[PBEsol] CSi7 (Cm, No. 8), +1.5% biaxial strain in the (001) plane: density of states within about 0.2 eV of the Fermi level = 0.076 states/eV per atom, energy relative to the unstrained cell = 4.941 meV/atom, mean in-plane stress, positive in tension = 2.980 GPa
[MACE-MPA-0 (machine-learned potential)] Pb4GeSeTe4 (R3m, No. 160), +0.8% biaxial strain in the (0001) plane: volume = 33.1 Å³ per atom
[LDA] Ga4SeS3 (P3m1), -0.8% biaxial strain in the (0001) plane: energy relative to the unstrained cell = 1.420 meV/atom, mean in-plane stress, positive in tension = -1.164 GPa
[LDA] ZnO (F-43m), -3% biaxial strain in the (110) plane: volume = 11.0 Å³ per atom; vs expt.: unstrained ZnO (P63mc): volume 11.90 Å³/atom (298 K, diffraction)
[PBEsol] half-Heusler YNiBi: volume = 21.7 Å³ per atom
[PET-MAD-S 1.6 (machine-learned potential)] Ti6CN5 (P-3m1, No. 164): volume = 9.7 Å³ per atom
[LDA] GeSnO2 (P4mm): computed band gap = 0.92 eV
[PET-OMat-S (machine-learned potential)] LiMgPdAu (F-43m): elastic constant C11 = 79.14 GPa, elastic constant C12 = 84.89 GPa, elastic constant C44 = 43.57 GPa
[SCAN] VTaC2 (R-3m, No. 166): density of states within about 0.2 eV of the Fermi level = 0.404 states/eV per atom, mean Fermi velocity = 4.982 10⁵ m/s
[PBEsol] CdCrSe2 (R3m, No. 160), +2% uniaxial strain along [11-20], other dimensions held: mean distance to the nearest neighbour = 2.531 Å, shortest distance from Cd to its first shell of neighbours = 2.627 Å, longest distance from Cd to its first shell of neighbours = 2.661 Å
[PBE] Ru2ZrN3 (P-3m1, No. 164): density of states within about 0.4 eV of the Fermi level = 0.641 states/eV per atom
[MACE-MPA-0+D3(BJ) (machine-learned potential)] Na2ZnPbO4 (C2221): volume = 15.8 Å³ per atom
[PBE] ordered TiS1.5Se0.5, sheet: electron affinity = 5.83 eV
[PBEsol+SOC] ThSn (Pm-3m, No. 221) (remark: without LO-TO splitting): highest zone-center phonon = 118 cm⁻¹
[LDA] V2H (C222, No. 21): computed band gap = 0.00 eV; vs expt.: VH0.5 (alloy): band gap 0 eV (a metal, no gap)
[PBEsol] TiAl2 (Fm-3m, No. 225): lowest optical phonon at the zone centre (negative if imaginary) = 244.5 cm⁻¹
[MEAM (force field)] hcp Pd (P63/mmc, No. 194), +4.5% shear strain between [1-100] and [0001]: energy relative to the unstrained cell = 3.721 meV/atom, shear stress = 1.784 GPa
[PBE] BaIn4Sn3 (P4/mmm): formation energy = -0.17 eV per atom
[RPBE] Mg3GaAs (Pm-3m): Poisson's ratio (Hill average) = 0.331, longitudinal speed of sound in a polycrystal = 4.238 km/s, transverse speed of sound in a polycrystal = 2.129 km/s, elastic Debye temperature = 239.4 K
[LDA] Ca3NAs (Pm-3m, No. 221): hole mass (harmonic mean over directions) = 0.183 m_e, shear modulus (Hill average) = 58.94 GPa, Young's modulus (Hill average) = 138.8 GPa, elastic constant C11 = 166.7 GPa, elastic constant C12 = 24.26 GPa
[PET-MAD-S 1.6 (machine-learned potential)] CdZn2SeTe2 (P3m1, No. 156): shear modulus (Hill average) = 19.75 GPa, Young's modulus (Hill average) = 51.75 GPa, elastic constant C11 = 72.87 GPa, elastic constant C12 = 28.79 GPa, elastic constant C13 = 29.61 GPa, elastic constant C33 = 87.89 GPa
[PET-MAD-S 1.6+D3(BJ) (machine-learned potential)] AlBNAs (P-6m2, No. 187): bulk modulus = 75 GPa
[LDA] PbCdSSe (R3m): computed smallest direct gap = 1.037 eV
[SevenNet-l3i5 (machine-learned potential)] SrHg (Pm-3m): longitudinal speed of sound in a polycrystal = 2.582 km/s, transverse speed of sound in a polycrystal = 1.440 km/s, elastic Debye temperature = 149.6 K